DFT results

According to a fit to the RPA's screening (on r²SCAN's bands), tetragonal ZnBeSe2 (space group I-42d, #122) has an inverse range of the screening of 1.24 Å⁻¹.

In experiments on InTe (I4/mcm), the density is 6.29 g/cm³ (298 K). In experiments on InTe (P63/mmc), the band gap is 1.8 eV (film, 2 layers, scanning tunnelling spectroscopy). According to HSE06+D3, hexagonal InTe (space group P63/mmc, #194) has a calculated least direct gap of 1.08 eV, a calculated band gap with spin-orbit coupling of 0.70 eV, a density of 5.93 g/cm³ and an energy above competing phases of -18 meV/atom.

According to hybrid DFT (HSE06), orthorhombic Cs2Li2ZrS4 (space group C222, #21) has a calculated least direct gap of 4.10 eV.

At the r²SCAN+rVV10 level, monoclinic BaAs2S4 (space group P21/c, #14) shows a volume of 24.5 Å³/atom.

At the hybrid DFT (HSE06) level, tetragonal K4Na4W7MoO24 (space group P4mm, #99) shows a calculated band gap of 0.00 eV.

According to the study of doping limits (r²SCAN, against HSE06's band edges), tetragonal Sr4CaAu2O8 (space group I4/mmm, #139) has a n-type doping limit below the conduction-band bottom of 1.276 eV and a p-type doping limit above the valence-band top of 1.11 eV.

At the DFT (r2SCAN) level, tetragonal YFe2B2(105) (space group I4/mmm, #139) shows a surface energy of 2.16 J/m2.

At the DFT (r2SCAN) level, hexagonal Cs2Mo3As3 (space group P-6m2, #187) shows a volume of 28.4 Å³/atom.